DFT-HSE06 predicts that K4ThO4 [C2/m, monoclinic] has a V/N of 21.1 Å3/atom.
MACE-MPA-0 (machine-learned potential) gives PdAu3Ga6 [P3m1] a V/N of 19.4 Å3/atom.
DFT-PBEsol predicts that BeCdSe2 [I-42d, tetragonal] has a V/N of 21.7 Å3/atom.
DFT-r2SCAN predicts that Mg2Cd5Se7 [R3m, rhombohedral] has a V/N of 28.1 Å3/atom.
DFT-PBEsol predicts that CdPd2Zn [Fm-3m, cubic] has a V/N of 15.2 Å3/atom.
DFT-PBEsol predicts that GaAl3P2As2 [Cmm2] has a V/N of 21.6 Å3/atom.
DFT-PBEsol predicts that Ti2TaSn [P42/mmc, tetragonal] ((001)-plane biaxial strain: -2%) has a V/N of 17.2 Å3/atom.
DFT-PBEsol gives IrCo5 [P-62m, hexagonal] a V/N of 11.1 Å3/atom.
DFT-PBEsol gives K2FeF5 [P4/mmm] a V/N of 17.2 Å3/atom. Experiment gives K2FeF5 (C2/m) a volume of 15.10 Å³/atom (296 K, diffraction).
PET-MAD-S 1.6 (machine-learned potential) predicts that Ga3AlN3As [Pm, monoclinic] has a V/N of 13.4 Å3/atom.
MACE-MPA-0 (machine-learned potential) gives TlNiAlF6 [P312, trigonal] a V/N of 16.2 Å3/atom.
SevenNet-0 (machine-learned potential) gives LaIrPdSb2 [P4/nmm] a V/N of 22.7 Å3/atom.
DFT-r2SCAN predicts that CoNiP [P4/nmm, tetragonal] ((100)-plane biaxial strain: -1.5%) has a V/N of 10.5 Å3/atom.
DFT-HSE06 predicts that Pb2CdS2Se [Imm2, orthorhombic] has a V/N of 25.5 Å3/atom.
PET-OMat-S (machine-learned potential) predicts that Hg3Cd3SSe5 [P3m1, trigonal] has a V/N of 29.7 Å3/atom.
rev-vdW-DF2 gives bismuth trifluoride (BiF3) [Cmcm, orthorhombic] (remark: doubtful: two programs disagree under rev-vdW-DF2) a V/N of 13.7 Å3/atom. Experimentally, BiF3 (Fm-3m) has a volume of 12.09 Å³/atom (295 K, diffraction).
DFT-PBEsol gives Ba2AgLiTe2F2 [P-4m2] a V/N of 23.8 Å3/atom.
PET-OMat-S (machine-learned potential) gives SrCa2Cu9 [R-3m] (-3% biaxial strain in the (0001) plane) a V/N of 16.2 Å3/atom.
DFT-PBEsol gives AgKMnTe2 [I-4m2, tetragonal] a V/N of 28.0 Å3/atom.
DFT-r2SCAN gives MoRu12 [Im-3] (+1.5% biaxial strain in the (001) plane) a V/N of 14.5 Å3/atom.
DFT-r2SCAN gives Sc5Sb4S [Immm, orthorhombic] a V/N of 24.0 Å3/atom.
rev-vdW-DF2 gives As4Se2S3 [C2/c] (-3.6% uniaxial strain along [100]) a V/N of 24.5 Å3/atom.
DFT-PBEsol gives beta-CuCNS [P63mc, hexagonal] a V/N of 16.6 Å3/atom. When CuCNS (Pbca) is measured, the volume is 16.53 Å³/atom (diffraction).
EAM (force field) predicts that CsCl-type PdAl has a V/N of 16.1 Å3/atom.
r²SCAN+rVV10 predicts that Sn9C7 [P3m1, trigonal] has a V/N of 17.9 Å3/atom.
DFT-PBEsol predicts that YScZr6Cu4 [Pmm2, orthorhombic] (remark: doubtful: it relaxed to a cell whose proportions differ from the given one's by over 8%) has a V/N of 19.2 Å3/atom.
DFT-r2SCAN gives Mg3MoN4 [C2/m] a V/N of 12.1 Å3/atom.
DFT-r2SCAN predicts that La2Ni3 [Cmce] has a V/N of 18.9 Å3/atom. Experimentally, it has a volume of 19.68 Å³/atom (diffraction).
DFT-PBEsol gives Mn3Au11 [C2/m, monoclinic] a V/N of 16.3 Å3/atom.
DFT-PBEsol predicts that Sc2Ti2BiSb [I4mm, tetragonal] has a V/N of 20.8 Å3/atom.
r²SCAN+rVV10 gives zirconium disulfide (ZrS2) [P63mc, hexagonal] ((0001)-plane biaxial strain: +1%) a V/N of 23.4 Å3/atom.
EAM (force field) predicts that CoPd3Pt3 [R3m] has a V/N of 14.2 Å3/atom.